Simulation summary

crystal, symmetry, system, measured, method, remark, result
SnIn2CdP4, #111, temperature: 300, -, "Boltzmann equation in PET-MAD, on a structure that the potential relaxed and DFT didn't", -, "wave-like tunneling fraction of κ_L at 300 K from the Boltzmann transport equation with a machine learning potential 0.18 %; relative contribution of four-phonon processes to the scattering of heat-carrying modes at 300 K, from the Boltzmann transport equation with a machine-learned potential 21.5 %; phonon mean free path at 50% cumulative lattice thermal conductivity at 300 K (BTE, machine-learning potential) 364.1 nm; κ_ph(300 K) along a from Boltzmann transport with a machine-learned force field 27.39 W m⁻¹ K⁻¹; bb component of the lattice thermal conductivity tensor at 300 K (BTE with MLIP force constants) 27.39 W m⁻¹ K⁻¹; MLIP-based BTE lattice thermal conductivity along c at 300 K 28.69 W m⁻¹ K⁻¹"
Zn2SiO4, #7, -, -, TASK, -, theoretical difference between the minimum direct gap and the fundamental gap with the TASK functional 0.00 eV
CdLiSb, #216, "gap: HSE06, wavelength: 365, period: 100, width: 30, height: 150", -, "r2SCAN with the gap of HSE06, with independent particles", -, "Re(ñ) of the film at 365 nm 3.90; k (film, λ = 365 nm) 1.86"
Ga7N6, R3m, -, -, r2SCAN, -, photon-energy span of the optically clear window above the lowest-lying plasmon mode 0.00 eV; photon-energy span of the hyperbolic band 0.48 eV; CIELAB chroma C*_ab 3; L* 51; CIELAB red–green component -3; CIELAB b* -2
AlFeMn4K2O12, #12, temperature: 300, -, r2SCAN+U, without scattering by spins, "largest eigenvalue of κ_lat (r2SCAN+U, phonon BTE, T = 300 K) 17.18 W m⁻¹ K⁻¹; r2SCAN+U BTE mean phonon thermal conductivity at 300 K neglecting phonon-isotope scattering 11.48 W m⁻¹ K⁻¹; lattice thermal conductivity along the a axis at 300 K from the Boltzmann transport equation with r2SCAN+U 17.18 W m⁻¹ K⁻¹; lattice thermal conductivity along the b axis at 300 K (BTE, r2SCAN+U) 15.56 W m⁻¹ K⁻¹; lattice thermal conductivity along the c axis at 300 K (BTE, r2SCAN+U) 2.60 W m⁻¹ K⁻¹"
CoGe, #189, spin-orbit: if heavy, CoGe (P213): resistivity 120 μΩ cm (300 K), "phonons alone in r2SCAN, at 300 K", -, electron-phonon resistivity ρ_e-ph at T = 300 K 6.44 uOhm cm; conduction-electron mean free path at 300 K calculated with r2SCAN plus any correction for spin-orbit interaction 18.3 nm
Tc3W, #131, (001) surface plane, -, r2SCAN, -, surface energy σ 2.98 J m⁻²
BaRe4B4, P42/n, -, -, "Meep, on r2SCAN", -, image contrast of the mask's dense lines 96.1 %; mask's best-focus shift between two pitches 5.6 nm